With DFT-HSE06, we obtain for tetragonal Ni2AuCd (No. 123) (-1% uniaxial deformation along [100]) a density of states within about 0.2 eV of the Fermi energy of 0.384 states/eV per atom, an avg. Fermi velocity v_F of 6.368 10⁵ m/s, a total energy per atom referenced to zero strain of 0.328 meV atom⁻¹ and a uniaxial tensile stress (negative in compression) of -0.852 GPa.
Calculations on WFe2 (Fd-3m) with DFT (LDA) yield a density of states within about 0.2 eV of the Fermi energy of 1.488 states/eV per atom, a near-E_F spin polarization of 9.79 % and a highest spin magnetic moment among all atomic sites of 1.077 μ_B.
With DFT-PBEsol, we obtain for TaSiP (P4/nmm) a density of states within about 0.2 eV of the Fermi energy of 0.229 states/eV per atom, a VRH shear modulus G of 112.0 GPa, a VRH-averaged elastic modulus E of 280.8 GPa, an elastic stiffness constant C11 of 330.6 GPa, an elastic stiffness constant C12 of 119.2 GPa and an elastic stiffness constant C13 of 96.27 GPa.
Calculations on tetragonal Au4Si (No. 121) (-1.5% uniaxial deformation along [110]) with optB88-vdW yield a density of states within about 0.2 eV of the Fermi energy of 0.118 states/eV per atom, a total energy per atom referenced to zero strain of 0.137 meV atom⁻¹ and a uniaxial tensile stress (negative in compression) of -0.341 GPa.
Calculations on stannite-type Cu2MnSnS4 (under biaxial strain of +1.5% in the (110) plane, other dimensions fixed) with DFT-PBEsol yield a density of states within about 0.2 eV of the Fermi energy of 0.153 states/eV per atom, a near-E_F spin polarization of 26.64 %, a highest spin magnetic moment among all atomic sites of 3.996 μ_B, a total energy per atom referenced to zero strain of 4.552 meV atom⁻¹ and an avg. in-plane stress (+ = tension) of 2.411 GPa. Experimentally, unstrained Cu2MnSnS4 (I-42m) has an ordered moment of 4.28 μB (single crystal, for Mn, 2 K, single-crystal neutron diffraction).
With OFR2, we obtain for hexagonal Ti6Si2As (No. 189) a density of states within about 0.2 eV of the Fermi energy of 0.400 states/eV per atom.
With rMS-RPBEl, we obtain for orthorhombic ZrIrPtNi (No. 47) (remark: doubtful: the cells may be in different spin or electronic states, so their differences needn't come from the stated change) a density of states within about 0.2 eV of the Fermi energy of 0.528 states/eV per atom and an avg. Fermi velocity v_F of 3.570 10⁵ m/s.
With r²SCAN+SOC, we obtain for trigonal BaMgPd2Zn2 (No. 164) (under biaxial strain of +1% in the (11-20) plane, other dimensions fixed) a density of states within about 0.2 eV of the Fermi energy of 0.412 states/eV per atom, a total energy per atom referenced to zero strain of 1.584 meV atom⁻¹ and an avg. in-plane stress (+ = tension) of 1.192 GPa.
Calculations on TaNbVN3 (Amm2) with DFT-r2SCAN yield a density of states within about 0.2 eV of the Fermi energy of 0.109 states/eV per atom.
With optB88-vdW, we obtain for tetragonal Y2LaGaN (No. 123) a density of states within about 0.2 eV of the Fermi energy of 0.416 states/eV per atom.
Calculations on orthorhombic Zr2Hf2CoIrSi4 (No. 21) (at the lattice parameters of Zr2Ta2CoIrSi4) with BLYP yield a density of states within about 0.2 eV of the Fermi energy of 0.666 states/eV per atom, a near-E_F spin polarization of -3.27 % and a highest spin magnetic moment among all atomic sites of 0.686 μ_B.
Calculations on orthorhombic LaRhPt (No. 74) with optB88-vdW yield a density of states within about 0.2 eV of the Fermi energy of 0.693 states/eV per atom.
Calculations on InB4P4Sb (Imm2) with DFT (LDA) yield a density of states within about 0.2 eV of the Fermi energy of 0.091 states/eV per atom.
With DFT-r2SCAN, we obtain for cubic InGa2Sn (No. 225) (remark: doubtful) a density of states within about 0.2 eV of the Fermi energy of 0.375 states/eV per atom.
With mBEEF, we obtain for Nb4CN3 (Pmm2) a density of states within about 0.2 eV of the Fermi energy of 0.378 states/eV per atom.
With DFT-HSE06, we obtain for tetragonal NiAuTe (No. 129) a density of states within about 0.2 eV of the Fermi energy of 0.334 states/eV per atom.
With SCAN+rVV10, we obtain for tetragonal Ga2At3 (No. 141) (under biaxial strain of +1.5% in the (110) plane, other dimensions fixed) (remark: doubtful) a density of states within about 0.2 eV of the Fermi energy of 0.121 states/eV per atom.
Calculations on orthorhombic ScTiPt2 (No. 51) with DFT (LDA) yield a density of states within about 0.2 eV of the Fermi energy of 0.813 states/eV per atom.
Calculations on TaVB4 (P6/mmm) with DFT-PBEsol yield a density of states within about 0.2 eV of the Fermi energy of 0.384 states/eV per atom, a direction-averaged Drude plasma frequency of 6.572 eV, a basal-plane Drude plasma energy ħω_p of 6.752 eV, an intraband plasma frequency ω_p (E ∥ c) of 6.195 eV, a ρ_0λ averaged over transport directions of 7.101 10⁻¹⁶ Ω m² and a bulk resistivity × MFP, basal plane of 6.735 10⁻¹⁶ Ω m².
With DFT-HSE06, we obtain for orthorhombic Zr5Al (No. 65) (at the lattice parameters of Zr5In) (remark: doubtful: the average over energy may be far from the value at the Fermi level itself, and can even change the other way) a density of states within about 0.2 eV of the Fermi energy of 0.895 states/eV per atom.
With WC, we obtain for orthorhombic La3In2 (No. 71) (-1.2% (010) biaxial strain) a density of states within about 0.2 eV of the Fermi energy of 0.938 states/eV per atom.
With DFT-HSE06, we obtain for Zr2WS6 (C2/m) a density of states within about 0.2 eV of the Fermi energy of 0.416 states/eV per atom.
Calculations on tetragonal TaAu (No. 129) (-2.4% uniaxial deformation along [100]) with MN12-L yield a density of states within about 0.2 eV of the Fermi energy of 0.756 states/eV per atom and an avg. Fermi velocity v_F of 5.215 10⁵ m/s.
With DFT-PBEsol, we obtain for orthorhombic Al2Rh (No. 47) (at the lattice parameters of Al2Cu) a density of states within about 0.2 eV of the Fermi energy of 0.349 states/eV per atom, a direction-averaged Drude plasma frequency of 6.018 eV and a ρ_0λ averaged over transport directions of 10.74 10⁻¹⁶ Ω m².